Simulation summary

[DFT-r2SCAN] BaBi2O6 (space group C2/c): harmonic mean of the directional hole effective masses = 2.016 m0
[PET-OMat-S (machine-learned potential)] YSc3Pd8Cu4 (space group Immm), +0.75% uniaxial strain along [001]: volume per atom = 16.0 Å³/atom
[DFT-PBEsol] HfPd₂NiGe₂ (space group P4̄m2): E_form = -0.38 eV/atom
[PBEsol+DMFT] ZrNi₂P₂ (space group I4/mmm): largest long-lived d-shell local moment in the paramagnetic state = 0.015 Bohr magnetons, maximum short-time (τ = 0) d-shell moment = 0.952 Bohr magnetons, mass enhancement m*/m = 1.074
[sX-LDA] PbSnO2 (space group Pmmn), on the lattice of BaSnO2: strong-absorption onset (α = 10 μm⁻¹) = 1.505 eV, 589 nm reflectivity = 18.07 %, 589 nm refractive index = 2.303, imaginary refractive index (589 nm) = 0.578, 193 nm refractive index = 1.786, imaginary refractive index (193 nm) = 1.204
[MACE-MPA-0 (machine-learned potential)] Nb₂TiSiC₄ (space group P3m1): C44 = 46.54 GPa, Voigt-Reuss-Hill Poisson ratio ν_VRH = 0.366, longitudinal wave velocity of the polycrystalline aggregate = 6.586 km/s, speed of sound (shear waves, polycrystal) = 3.029 km/s, elastic Debye temperature θD = 432.5 K
[PET-OMat-S (machine-learned potential)] Co₆AgRu₂Al₆ (space group Fmmm): E_form = -0.35 eV/atom
[SCAN] V6ON5 (space group I4/mmm), on the lattice of Nb6ON5: magnetic moment per atom = 0.49 μB per atom
[DFT-PBEsol] In5AlN4P2 (space group R3): N(E) within ~0.4 eV of EF = 0.107 states/eV per atom
[vdW-DF3-opt1] Zr2CoNi (space group Amm2), -3% uniaxial strain along [001], other dimensions held: N(E) within ~0.2 eV of EF = 0.822 states/eV per atom, Fermi velocity averaged over the Fermi surface = 3.166 10⁵ m/s
[DFT-r2SCAN] Mn₅CoNi (space group R3m), biaxially strained by +1% in the (0001) plane: lattice parameter along the a axis = 2.468 Å, unit-cell edge length c = 41.81 Å, ρ_calc = 8.859 g cm⁻³, average nearest-neighbor distance = 2.424 Å, minimum first-shell coordination distance d_min of Co = 2.403 Å, maximum first-shell bond length around cobalt = 2.481 Å
[DFT-PBEsol] In₃Ga₂As₃Sb₂ (space group Imm2): E_form = -0.13 eV/atom
[DFT-PBEsol] Pd5S (space group C2/m): elastic Debye temperature θD = 284.7 K
[rigid-ion Morse (force field)] MgTiO₃ (space group I4/m): B0 = 76 GPa [measured: MgTiO3 (R-3): bulk modulus = 161 GPa (single crystal, high-pressure single-crystal X-ray diffraction)]
[OFR2] Fe₇Co (space group Pmmm): magnetic moment per atom = 2.36 μB per atom
[DFT-PBEsol] Mg₄PdAu₂ (space group R3̄m): volume per atom = 18.4 Å³/atom